Computed values

Within r²SCAN, RhIrCu in P63mc is found to have an optical reflectivity R at 450 nm of 68 %, an optical reflectivity R at 550 nm of 69 %, an optical reflectivity R at 633 nm of 73 % and an optical reflectivity R at 650 nm of 74 %. monoclinic tricobalt tellurate in C2/c, no. 15 was studied in r²SCAN+U, where its hole effective mass perpendicular to the bc plane equals 7.0 m_0, its hole effective mass along b equals 10 m_0 and its mh* along c equals 27 m_0. Within HSE06, zircon-type thulium vanadate (remark: 4f levels left out) is found to have a calculated bandgap of 4.47 eV. Measurements on it find a band gap of 3.7 eV (optical measurement). Within r²SCAN, tetragonal B2 Ge1 Mo5 in I4/mcm, no. 140 is found to have an average interband contribution to Im(ε) in the 800–2500 nm range of 59. orthorhombic Al1 N2 Ti4 in Cmcm, no. 63 was studied in r²SCAN, where its Im ε_inter at ħω = 0.5 eV equals 50, its Im ε_inter at ħω = 0.75 eV equals 40, its Im ε_inter at ħω = 1 eV equals 35, its Im ε_inter at ħω = 1.25 eV equals 29, its Im ε_inter at ħω = 1.5 eV equals 22 and its Im ε_inter at ħω = 2 eV equals 19. Within r²SCAN+rVV10 shifted to the HSE06 gap, tetragonal In1 Na2 Se4 Tl1 in I4̄, no. 82 is found to have a long-wavelength index of refraction of 2.39, an ε∞ of 5.72, an index of refraction n for 589 nm light of 2.74, a birefringence in the long-wavelength limit of 0.093, a birefringence Δn at 589 nm of 0.044 and an absorption threshold for vertical transitions at α = 1 μm⁻¹ of 1.94 eV. Within r²SCAN, cubic Al4 Sc1 Y1 in F4̄3m, no. 216 is found to have an average Bader charge of Y of 1.38 e, an average Bader charge of Sc of 1.35 e and an average Bader charge of Al of -0.68 e. orthorhombic Pt1 Rh1 Sn2 in Pmc2₁, no. 26 was studied in r²SCAN, where its real part ε1 of the complex permittivity for 633 nm light equals 0.18 and its ε2 at 633 nm equals 19. Within r²SCAN, monoclinic Ni1 Pd3 Y4 in Pm, no. 6 is found to have a L* value of 77, a color coordinate a* of -1, a colour coordinate b* of 5 and a C* (CIELAB color) of 5. Within r²SCAN+rVV10, orthorhombic antimony(III) chloride in Pnma, no. 62 is found to have an incompressibility of 11 GPa. Within r²SCAN, trigonal Ag2 Rh1 Y3 in P3̄m1, no. 164 is found to have an incompressibility of 85 GPa. Sc6SbAs3P2 in C2/m was studied in HSE06, where its calculated bandgap equals 0.00 eV. tetragonal Fe1 Hf1 Ru1 Ti1 in P4mm, no. 99 was studied in r²SCAN, where its electric field gradient (EFG) Vzz at titanium nuclei equals -0.02 ×10²¹ V/m², its electric field gradient (EFG) Vzz at iron nuclei equals -0.16 ×10²¹ V/m², its electric field gradient asymmetry η at the iron nucleus equals 0.00, its electric field gradient (EFG) Vzz at ruthenium nuclei equals 1.04 ×10²¹ V/m², its electric field gradient asymmetry η at the ruthenium nucleus equals 0.00 and its magnitude of the Ru quadrupole coupling constant equals 11.5 MHz. orthorhombic Ag1 Cs2 P1 in Cmcm, no. 63 was studied in r²SCAN+rVV10, where its volume equals 33.8 A^3/atom. monoclinic Br5 Cd1 Mn1 Rb1 in C2/c, no. 15 was studied in HSE06, where its max abs(m) in Mn atomic spheres equals 4.43 μB. Within r²SCAN+SOC, tetragonal Br7 Cs2 Sn2 Tl1 in I4/mmm, no. 139 is found to have a r2SCAN band gap with spin-orbit coupling of 0.96 eV. ZrRhPdIn in F-43m was studied in r²SCAN, where its reflectance trough wavelength equals 740 nm and its reflectance at the dip minimum equals 34 %. orthorhombic Cs1 Gd1 Se2 Te1 Zn1 in Cmcm, no. 63 was studied in r²SCAN+rVV10, where its maximum sphere-projected spin moment equals 6.99 μB and its energy of the most stable non-altermagnetic spin configuration with respect to the most stable altermagnetic one equals -1.5 meV per magnetic atom. Within r²SCAN, BaScO2F in P4/mmm is found to have a DOS effective mass md* of the conduction band of 1.8 m_0, an effective conduction band density of states (300 K) of 5.9e+19 cm⁻³, an energy distance from the lowest conduction band to the next of 0.00 eV, a hole effective mass mh* of 1.5 m_0, a mdh* of 2.7 m_0 and an effective DOS Nv (T = 300 K) of 1.1e+20 cm⁻³. Within r²SCAN, Sc2PtAl3 in R-3m is found to have a formation enthalpy of -0.88 eV atom⁻¹. Within r²SCAN, KC3O4N5 in P21/c is found to have an elastic constant C44 of 9.0 GPa, an elastic constant C55 of 7.0 GPa, an elastic constant C66 of 5.9 GPa, an elastic constant C15 of 5.9 GPa, an elastic constant C25 of 0.1 GPa and an elastic constant C35 of -0.6 GPa. Within r²SCAN, tetragonal Mg1 Ru4 Si3 in P4/mmm, no. 123 (remark: metallic, and in good metals electrons carry most of the heat) is found to have a ratio of bulk to shear moduli (K/G) of 1.94, a longitudinal sound velocity of 6.99 km s⁻¹, a shear sound velocity of 3.86 km s⁻¹, a Debye-averaged speed of sound of 4.30 km s⁻¹, a Debye temperature (ΘD) of 549 K and a minimum lattice thermal conductivity of 1.5 W m-1 K-1. Within r²SCAN+U, ZnScVO4 in C2/m is found to have a volume of 11.2 A^3/atom. Within HSE06, monoclinic In1 Ni1 Te3 Zr1 in P2₁/m, no. 11 is found to have a calculated E_gap with SO coupling of 0.00 eV. orthorhombic In1 Mg8 Zn2 in Immm, no. 71 was studied in r²SCAN, where its mean atoms-in-molecules (AIM) basin volume for Mg equals 9.1 Å³, its mean atoms-in-molecules (AIM) basin volume for Zn equals 48.7 Å³ and its mean atoms-in-molecules (AIM) basin volume for In equals 59.0 Å³. Within r²SCAN+rVV10, Bi2SnTe4 in R-3m is found to have a DOS effective mass md* of the conduction band of 0.33 m_0, an effective conduction band density of states (300 K) of 4.7e+18 cm⁻³, an energy distance from the lowest conduction band to the next of 0.17 eV, a hole effective mass mh* of 0.23 m_0, a mdh* of 0.79 m_0 and an effective DOS Nv (T = 300 K) of 1.7e+19 cm⁻³. Within r²SCAN, trigonal Ba1 Ge2 In2 Sr1 in P3̄m1, no. 164 is found to have an electric field gradient (EFG) Vzz at germanium nuclei of 0.09 ×10²¹ V/m², an electric field gradient asymmetry η at the germanium nucleus of 0.00, a magnitude of the Ge quadrupole coupling constant of 0.448 MHz and a highest Ge NQR frequency of 0.075 MHz. Cs3CrBr6 in P21/c was studied in HSE06, where its max abs(m) in Cr atomic spheres equals 2.93 μB. monoclinic I4 Sr1 Yb1 in P2/m, no. 10 was studied in r²SCAN+rVV10, where its energy above the convex hull equals 16 meV per atom, its cohesive energy equals 3.49 eV atom⁻¹, its density equals 5.01 g/cm3 and its formation energy E_f calculated with spin–orbit coupling (SOC) equals -1.790 eV atom⁻¹. Within r²SCAN+rVV10, orthorhombic tin(II) sulfide in Amm2, no. 38 is found to have a real part ε1 of the complex permittivity for 633 nm light of 22 and an ε2 at 633 nm of 12. C4H6Cl4Cu4N4 in P21/c was studied in r²SCAN+rVV10, where its elastic constant C46 equals -1.8 GPa. Within r²SCAN, rhombohedral B2 Fe7 Y3 in R3̄m, no. 166 is found to have a G of 75.7 GPa, an elastic modulus (E) of 187 GPa, a Poisson's ratio of 0.24, a density of 6.62 g/cm3, a K of 118 GPa and an AU of 0.03.